crystal, symmetry, case, theory, remark, result, measured
LaCl3, -, 2D sheet, revPBE, -, ionisation energy 8.2 eV, -
Ti3Hf2N5, R-3m, uniaxially strained by -1.5% along [0001], r2SCAN, -, density of states within about 0.2 eV of the Fermi energy 0.387 states/eV per atom, -
Ga4AsSb3, R3m, "(0001) biaxial strain, ε = +3%", MACE-MPA-0+D3(BJ) (machine-learned potential), -, strain energy 17.00 meV atom⁻¹; direction-averaged in-plane stress σip (positive for tension) 3.188 GPa, -
NaSbSeTe, -, "2D sheet, uniaxially strained by -1.2% along a shortest lattice vector", RPBE, -, electron affinity (EA) 4.2 eV, -
Sn2SeTe, R-3m, -, PET-MAD-S 1.6 (machine-learned potential), without LO-TO splitting, maximum zone-center phonon frequency (no LO-TO splitting) 125 cm^-1, -
YAl3O6, R3, on the lattice of InAl3O6, PBE, -, calculated minimum direct energy gap 5.455 eV, -
BiNaS2, I41/amd, "(001) biaxial strain, ε = +2%", PBEsol, -, (001) out-of-plane strain -0.781 %, -
ZnSiN2, P-6m2, -, WC, -, density of states within about 0.2 eV of the Fermi energy 0.274 states/eV per atom; average Fermi velocity 5.155 10⁵ m/s, -
TiHfFe2O6, R3, under an applied pressure of 1.5 GPa, MACE-MPA-0 (machine-learned potential), doubtful: it relaxed to a cell whose proportions differ from the given one's by over 8%, V/N 11 A^3/atom, -
Ti2ZrPb3O9, P4mm, -, PBE, -, CBM effective mass 0.96 m_0, -
NbTi2N3, P-3m1, "(0001) biaxial strain, ε = -1.5%", PBEsol, -, density of states within about 0.2 eV of the Fermi energy 0.444 states/eV per atom, -
Au3CsO2, P-3m1, -, PBE, -, formation energy per atom -0.4 eV per atom, -
ZnMgO2, P3m1, "(0001) biaxial strain, ε = -1.5%", PBEsol, without LO-TO splitting, maximum zone-center phonon frequency (no LO-TO splitting) 549 cm^-1, -
wurtzite CuCl, P63mc, -, PBE+D3, -, CBM effective mass 0.23 m_0, "CuCl (zinc blende, F-43m): electron mass = 0.42 m_e"
Cr3B4, Immm, +3% biaxial strain in the (100) plane, PBEsol, -, V/N 8 A^3/atom, unstrained Cr3B4 (Immm): volume = 8.20 Å³/atom (diffraction)
W2Mo5N7, P-6m2, +3% biaxial strain in the (0001) plane, r2SCAN, -, a-axis lattice constant 2.952 angstrom; c-axis length 19.67 angstrom; calculated density 10.58 g/cm³; average nearest-neighbor distance 2.194 angstrom; smallest first-neighbour distance of nitrogen 2.177 angstrom; longest N bond length in the first coordination shell 2.249 angstrom, -